First-principles data

magnesium zinc tin oxide (MgZnSn2O6) (space group R3), -2% equibiaxial strain in (0001) by PET-OMat-S (machine-learned potential) → energy relative to the unstrained structure 9.937 meV per atom, avg. in-plane stress (+ = tension) -6.813 GPa
Cu2SeTe (space group P-6m2), +1.6% uniaxial strain along [0001] by GGA-PBE → average volume per atom 19 Å^3/atom
GeSnSe4, sheet, +2.4% biaxial strain in its plane by HSE → computed E_g 1.0 eV
Ge3Sn3N8 (space group R3) by GGA-PBE → average volume per atom 14 Å^3/atom
In2SeS (space group P-6m2) by PBEsol+D3(BJ) (remark: doubtful: it includes the strain energy of another functional's geometry) → heat of formation -0.5 eV/atom
barium aluminum silicide (Ba3Al2Si2) (space group Immm), +0.5% equibiaxial strain in (001) by r²SCAN → average volume per atom 32 Å^3/atom [lab value: unstrained Ba3Al2Si2 (Immm): volume = 29.86 Å³/atom (diffraction)]
indium nitride (InN) by revPBE+D3 → wavenumber of the lowest-lying optical phonon at the Brillouin zone centre (negative if imaginary) 78.58 cm^-1
PbPS3, sheet by optB86b-vdW → effective mass of electrons 0.74 m0
Sc3InAl2N6 (space group Amm2) by LDA → computed minimum direct band gap 1.390 eV
hafnium titanium vanadium nitride (HfTiVN3) (space group I4mm), +2.4% equibiaxial strain in (001) by r²SCAN → average volume per atom 10 Å^3/atom
HfGeO4 (space group I41/a), +0.75% uniaxial strain along [110] by SevenNet-0 (machine-learned potential) → energy relative to the unstrained structure 0.411 meV per atom, stress along the uniaxial loading direction (positive for tension) 1.662 GPa
β-HfMo2O8, +2% equibiaxial strain in (001) by GGA-PBEsol → first-shell O bond distance (max.) 2.386 Å, lattice strain perpendicular to the (001) planes -1.375 %
Ta2Nb2C3Si (space group R3m), ε_[0001] = -0.75%, uniaxial by r²SCAN → density of states within about 0.2 eV of the Fermi energy 0.515 states/eV per atom
silver potassium bromide (AgKBr2) (space group P4/mmm) by PBE+D3(BJ) → average volume per atom 26 Å^3/atom
In3AlP3Sb (space group Pmm2) by GGA-PBEsol → average volume per atom 26 Å^3/atom
CdIn2Se2Te2 (space group C2), +3% uniaxial strain along [100] by SevenNet-l3i5 (machine-learned potential) → energy relative to the unstrained structure 3.653 meV per atom, stress along the uniaxial loading direction (positive for tension) 1.100 GPa